Calculated properties

Formula; Space group; System; Method; Remark; Result; observed
zinc-blende CdTe; F-43m; at 4 GPa; GGA-PBEsol; -; bulk modulus 60 GPa; CdTe (zincblende, F-43m) at ambient pressure: bulk modulus 42.4 GPa
c-boron phosphide; -; -; PET-OMAD-S (machine-learned potential); -; "shear modulus (VRH average) 133.6 GPa; VRH Young's modulus 313.4 GPa; C11 300.2 GPa; C12 89.26 GPa; C44 156.6 GPa; highest Γ-point phonon frequency of the simulation cell 791.9 cm^-1"; shear modulus 136 GPa, Young's modulus 324 GPa, C11 315 GPa (cubic, single crystal, 298 K), C12 100 GPa (293 K), C44 160 GPa (zincblende, 298 K, Brillouin scattering)
FeB-type titanium monosilicide; Pnma, orthorhombic; -; GGA-PBEsol; -; bulk modulus 156 GPa; -
InCl; Fm-3m; -; HSE06@PBE; -; theoretical E_gap 1.97 eV; -
HfMoC; P3m1; -; GGA-PBEsol; -; "resistivity–mean free path product in the basal plane 17.27 10⁻¹⁶ Ω m²; ρ × λ parallel to the c axis 21.75 10⁻¹⁶ Ω m²"; -
Ca2N2Zn; I4/mmm, tetragonal; -; HSE06@PBE; -; theoretical E_g^dir 2.026 eV; smallest direct gap 1.9 eV (crystalline Ca2N2Zn, powder)
cubic diamond (carbon); -; +2% biaxial strain in the (001) plane; PBE+D3(BJ); -; V/N 5.9 Å³/atom; unstrained C (Fd-3m): volume 5.67 Å³/atom (323 K, diffraction)
AlB2-type scandium diboride; -; -; GGA-PBE; -; V/N 10.1 Å³/atom; volume 10.08 Å³/atom (diffraction)
CdCl2-type cadmium(II) bromide; -; +1.2% biaxial strain in the (0001) plane; PET-OMat-S+D3(BJ) (machine-learned potential); -; "strain energy 1.451 meV per atom; ⟨σ_∥⟩ (tension positive) 0.623 GPa"; -
AlB2-type zirconium diboride; -; +0.8% uniaxial strain along [11-20]; PET-MAD-S 1.6 (machine-learned potential); -; V/N 10.3 Å³/atom; unstrained ZrB2 (P6/mmm): volume 10.18 Å³/atom (diffraction)
B2 MgY; -; -; PET-OMAD-S (machine-learned potential); without LO-TO splitting; top zone-centre optical mode 224 cm^-1; -
ordered Ga0.5Sc0.5N; R-3m, rhombohedral; -; GGA-PBEsol; -; bulk modulus 218 GPa; -
NbSiTa; P3m1, trigonal; -; MACE-MPA-0 (machine-learned potential); -; V/N 17.2 Å³/atom; -
Al2TaTi; I4/mmm, tetragonal; -; r2SCAN meta-GGA; -; "resistivity–mean free path product in the basal plane 10.96 10⁻¹⁶ Ω m²; ρ × λ parallel to the c axis 11.59 10⁻¹⁶ Ω m²"; -
hexagonal diamond Si; P63/mmc; at 2 GPa; GGA-PBEsol; -; bulk modulus 102 GPa; Si (diamond, Fd-3m) at ambient pressure: bulk modulus 99 GPa
β-lithium antimonide; -; -1.6% biaxial strain in the (001) plane; MS2; -; V/N 17.0 Å³/atom; unstrained Li3Sb (Fm-3m): volume 17.64 Å³/atom (diffraction)
NbMo3; Cmmm; -; GGA-PBEsol; -; "a 3.159 Å; lattice parameter b 4.480 Å; lattice parameter c 8.938 Å; theoretical density 9.997 g/cm3; mean NN distance 2.703 Å"; -
Mo2NP; P-6m2, hexagonal; -; DFT-LDA; -; V/N 11.8 Å³/atom; -
TaV2B6; R-3m; -; rev-vdW-DF2; doubtful: it includes the strain energy of another functional's geometry; E_f -0.71 eV atom⁻¹; -
KCuTe; P4/nmm; -; GGA-PBEsol; -; E_f -0.50 eV atom⁻¹; -
antifluorite beryllium carbide; -; -; GGA-PBEsol; -; "polycrystalline Poisson's ratio ν (Hill average) 0.084; isotropic aggregate V_P 14.52 km s⁻¹; polycrystalline shear wave velocity 9.781 km s⁻¹; Debye temperature derived from elastic moduli 1689 K"; Poisson's ratio 0.1 (ceramic, 298 K, hot pressed, 92% dense, 90-96% pure)
cuprite copper(I) oxide; -; +1.5% biaxial strain in the (001) plane, other dimensions held; DFT-LDA; -; "strain energy 4.790 meV per atom; ⟨σ_∥⟩ (tension positive) 4.006 GPa"; -
tetragonal PTO; -; +2.4% biaxial strain in the (001) plane, other dimensions held; GGA-PBE; -; theoretical E_g^dir 2.306 eV; -
Mg4PbSi; P4/mmm, tetragonal; -; DFT-LDA; -; enthalpy of mixing ΔH_mix from the Fm-3m end members Mg2Pb and Mg2Si 21.54 meV per atom; -